ZrSnSe4, sheet by WC → work function 5.88 eV
trigonal Zn₂Cr₂Ti₂O₉ (P3̄c1) by PBE+U → largest spin moment on one atom 2.910 μB
33R-carborundum by PBE → lattice constant a 3.095 Å, lattice constant c 83.52 Å, density 3.172 g/cm³, mean distance to the nearest neighbour 1.895 Å, shortest distance from Si to another atom 1.894 Å [observed: a = 3.08, c = 83.1 Å (33R); SiC (phase not stated): density 3180 kg/m³]
rhombohedral V₂CO (R3̄m), at 6 GPa by PBEsol → volume 8.8 Å³ per atom
tetragonal Ru₃Co₂Ni₃ (P4̄m2) by PBE → calculated band gap 0.00 eV
delta′-LiAl3 (Pm-3m), +6.75% shear strain between [001] and [110] by r²SCAN+D3(BJ)-ATM → lowest optical phonon at the zone centre (negative if imaginary) 210.0 cm⁻¹
tetragonal NbCo₂Al (P4/mmm) by r2SCAN → bulk modulus 189 GPa
1T-platinum(IV) selenide, -4.5% biaxial strain in the (0001) plane, other dimensions held by PBE+D3(BJ) (remark: without LO-TO splitting) → top optical phonon 234 cm⁻¹
monoclinic hafnium(IV) oxide, at 5 GPa by HSE06@PBE → calculated smallest direct gap 6.117 eV [observed: HfO2 (monoclinic, P21/c) at ambient pressure: smallest direct gap 5.61 eV (powder, 300 K, diffuse reflectance)]
trigonal NbMoS₃Se (P3m1) by PBE+D3(BJ) → energy of formation -1.01 eV per atom
Al2PAs (R3m) by MS2 (remark: doubtful: it includes the strain energy of another functional's geometry) → energy of formation -0.68 eV per atom
Pt2Si (Fm-3m) by PBE → density of states within about 0.2 eV of the Fermi level 0.577 states/eV per atom, mean Fermi velocity 5.065 10⁵ m/s
monoclinic InGaN₂ (Cm), -3% uniaxial strain along [001] by revPBE+D3(BJ) → mean electron mass 0.08 electron masses
MoSnS₄, sheet by HSE06 (remark: doubtful: this k-mesh is coarse for a metal) → work function 5.91 eV
orthorhombic W₃O₅Se₄ (Amm2), at 1 GPa by LDA → volume 20.5 Å³ per atom
Ga3NAs2 (P3m1) by r²SCAN+D3(BJ) → density of states within about 0.2 eV of the Fermi level 0.081 states/eV per atom
rhombohedral NbSi₄CGe₄ (R3m) by MACE-MPA-0 (machine-learned potential) → bulk modulus 73 GPa
trigonal Cr₂PtSe₂Te₄ (P3m1), -1.5% biaxial strain in the (0001) plane by rev-vdW-DF2 → density of states within about 0.2 eV of the Fermi level 0.424 states/eV per atom, spin polarisation near the Fermi level 41.81 %, largest spin moment on one atom 2.769 μB, energy relative to the unstrained cell 3.614 meV/atom, mean in-plane stress, positive in tension -1.561 GPa
α-cristobalite silicon(IV) oxide (P4₁2₁2) by MACE-MPA-0 (machine-learned potential) → energy relative to the P63/mmc structure -11.12 meV/atom
tetragonal Pb₂TiSnO₆ (P4/mmm) by PBE → mean electron mass 0.76 electron masses
rhombohedral CdGeBr₆ (R3) by PBE+D3(BJ) → energy of formation -0.82 eV per atom
SnPb2SeTe2 (P-3m1), +2.4% uniaxial strain along [11-20] by r2SCAN → lattice constant a 4.510 Å, lattice constant c 10.91 Å, density 7.387 g/cm³, mean distance to the nearest neighbour 3.140 Å, shortest distance from Pb to its first shell of neighbours 3.100 Å, longest distance from Pb to its first shell of neighbours 3.267 Å
orthorhombic SnSi₅ (Imm2) by PBE → mean electron mass 0.27 electron masses
CrMoN2 (Pmm2) by PET-OMat-S (machine-learned potential) → volume 9.2 Å³ per atom